First-principles data

With DFT (PBE), we obtain for S substituting for N in Zr2CN (P4/mmm) (1 in 8) a D(E) averaged from about 0.4 eV below to about 0.4 eV above E$_F$ of 0.252 states/eV per atom.

Experiment gives Mo0.5W0.5Se2 (monolayer, P63/mmc) an optical gap of 1.63 eV (monolayer, 12 K, photoluminescence). With HSE06 hybrid DFT, we obtain for hexagonal WMoSe$_4$ (P$\bar{6}$m2) (remark: doubtful: the step to a band edge, which was taken from another method's bands, may not hold here) a theoretical largest spacing between adjacent energy levels near the Fermi level of 1.405 eV and a theoretical energy gap between occupied and unoccupied states of 1.405 eV.

Calculations on the (11-20) surface of FeNiSe2 (P-3m1) (5.4 Å film) with DFT (PBEsol) (remark: doubtful) yield an E$_{vac}$ − E$_F$ of 4.89 eV.

Calculations on the (100) surface of SrPbCuO3 (Imm2) (7.0 Å film) with DFT (PBEsol) yield a surface energy of 0.61 J m-2.

Calculations on Se-site Te ($\mathrm{Te_{Se}}$) (site 1 of 3) in monoclinic SnSSe (Cm) (1 in 9) with PBE+D3(BJ) yield a lattice parameter a of 13.58 angstrom, a cell length b of 3.770 angstrom, a c of 8.791 angstrom, an average distance from the dopant site to its 3 nearest neighbors of 2.880 angstrom and a per-atom volume change ΔV/V$_0$ of 1.395 %.

Calculations on the (11$\bar{2}$0) facet of trigonal InGaP$_2$ (P3m1) (4.0 Å film) with HSE06@PBE yield a valence band maximum below the vacuum level of 6.13 eV.

Calculations on HfTiRuN3 (P3m1) with DFT (PBEsol) yield a D(E) averaged from about 0.4 eV below to about 0.4 eV above E$_F$ of 0.363 states/eV per atom.

In the lab, ZnAl2O4 (Fd-3m) shows a static permittivity of 8.5 (spinel, ceramic, microwave frequency). With DFT (PBEsol), we obtain for gahnite (ZnAl$_2$O$_4$) an ε$_s$ of 8.8.

Calculations on Al-site Sn ($\mathrm{Sn_{Al}}$) (site 3 of 7) in monoclinic TaNbAl$_6$ (C2/m) (8.33% Sn) with DFT (PBEsol) yield a D(E) averaged from about 0.4 eV below to about 0.4 eV above E$_F$ of 0.248 states/eV per atom.

With WC, we obtain for orthorhombic Cd$_4$S$_3$Te (Pmm2) (remark: doubtful) a directionally averaged hole effective mass (harmonic mean) of 0.524 m_e.

In experiments on LiCu2P2 (I4/mmm), the volume is 14.43 Å³/atom (diffraction). With SevenNet-l3i5 (machine-learned potential), we obtain for LiCu2P2 (I4/mmm) an atomic volume of 14.4 Å^3/atom.

With HSE06 hybrid DFT, we obtain for the (11$\bar{2}$0) facet of trigonal Sc$_2$CS (P3m1) (5.6 Å film) a theoretical E$_g$^dir of 1.689 eV.

Calculations on the (010) surface of Hf2ZrC3 (Immm) (9.3 Å film) with DFT (PBEsol) yield a surface energy of 1.95 J m-2.

With MACE-MPA-0 (machine-learned potential), we obtain for a 2D form of Hf$_3$SeS$_5$ a formation energy from the elements of -1.55 eV/atom.

Calculations on the (11-20) surface of Cu2InGaO4 (P-3m1) (4.8 Å film) with SevenNet-0 (machine-learned potential) yield a surface energy of 0.70 J m-2.

Calculations on orthorhombic NbMo$_2$ (Fmmm) with DFT (PBEsol) yield a theoretical band gap E$_g$ of 0.00 eV.